At the B3LYP level, Al2PSb (P-4m2, no. 115) (-2% (110) biaxial strain) shows a calculated direct band gap of 1.800 eV.

At the DFT (LDA) level, CsKLi2ZrSe4 (P2, no. 3) (-3% uniaxial deformation along [100]) shows a calculated direct band gap of 2.401 eV.

According to DFT-HSE06, SnPbScI7 (Cm) has a calculated direct band gap of 2.594 eV.

According to DFT-HSE06, zircon-type LuVO4 (I41/amd) (+2% uniaxial strain along [110], other dimensions held) has a calculated direct band gap of 4.476 eV. In experiments on unstrained LuVO4 (I41/amd), the band gap is 3.79 eV (normal-incidence reflectance maximum).

According to SOGGA, Tl2ZrF6 (P-3m1) has a calculated direct band gap of 4.950 eV.

At the DSH level, LiZn2AlS4 (I-42m, no. 121) shows a calculated direct band gap of 4.888 eV.

According to DFT-PBEsol, CdHg4Zn3S8 (P3m1, no. 156) (remark: doubtful: the gap is so narrow that the bands may be crossed or inverted) has a calculated direct band gap of 0.102 eV.

According to DD-r²SCANH, RbNa2BN2 (I4/mmm, no. 139) has a calculated direct band gap of 5.021 eV.

According to GW (G₀W₀@r²SCAN), MgC2 (P42/mnm, no. 136) has a calculated direct band gap of 4.935 eV.

At the DFT-HSE06 level, In2Ga3N5 (R3m, no. 160) shows a calculated direct band gap of 1.291 eV and a directional harmonic mean hole mass ⟨1/mh*⟩⁻¹ of 0.419 m₀. When In2Ga3N5 (alloy, P63mc) is measured, the band gap is 2.05 eV (film, optical transmission).

According to DFT-HSE06, Mg2Zn3S4Te (R3m, no. 160) (+0.75% (0001) biaxial strain) has a calculated direct band gap of 1.195 eV, a strain energy Es of 0.922 meV/atom and a ⟨σ∥⟩ (tension positive) of 0.853 GPa.

At the DFT (LDA) level, InAlN2 (P3m1) (+0.8% uniaxial strain along [1-100]) shows a calculated direct band gap of 0.934 eV. When Al0.5In0.5N (alloy, wurtzite, P63mc) is measured, the optical gap is 2.56 eV (film, sputtered on sapphire, degenerate n-type 10^20-10^21 cm-3, Burstein-Moss shifted).

At the GW (G₀W₀@HSE06) level, GaAs (P42/mnm, no. 136) (+2.4% (001) biaxial strain) shows a calculated direct band gap of 1.363 eV. Experimentally, unstrained GaAs (sphalerite, F-43m) has a band gap of 1.42 eV (298 K).

At the DFT (LDA) level, Tl3Ga3SeS2Te3 (P1) (remark: doubtful) shows a calculated direct band gap of 0.553 eV.

According to DFT-r2SCAN, Al2TeSe4 (I4/m, no. 87) (uniaxial strain ∥ [110]: -3%, transverse dimensions constant) has a calculated direct band gap of 2.042 eV.

At the r²SCAN+D3(BJ) level, Ba2AgAs (Fm-3m, no. 225) (lattice parameters set to Sr2AgAs values) shows a calculated direct band gap of 0.520 eV.

At the HISS level, BaMn2Bi2 (I4/mmm, no. 139) (at 1 GPa) shows a calculated direct band gap of 0.981 eV and a largest local magnetic moment (spin contribution) of 4.675 μ_B. Experimentally, BaMn2Bi2 (ThCr2Si2-type, I4/mmm) at ambient pressure has an ordered moment of 3.83 μB (single crystal, for Mn, 4 K, single-crystal neutron diffraction).

According to DFT-HSE06, CuAl4InO8 (R3m) has a calculated direct band gap of 2.125 eV.

According to DFT-HSE06, BeZnSnPbAs4 (I-4, no. 82) has a calculated direct band gap of 0.484 eV.

According to DSH, In2PbI4 (C2/m, no. 12) has a calculated direct band gap of 2.782 eV.

According to HISS, Cu2HgGeTeSSe2 (P1) (remark: doubtful) has a calculated direct band gap of 1.060 eV.

According to DFT-PBEsol, half-Heusler YPdSb has a calculated direct band gap of 1.077 eV.

According to HSE12, ZrRuSn (P-62m) (remark: doubtful) has a calculated direct band gap of 0.608 eV.

At the DFT-r2SCAN level, Ag2ScGaSSe3 (P1, no. 1) shows a calculated direct band gap of 2.017 eV.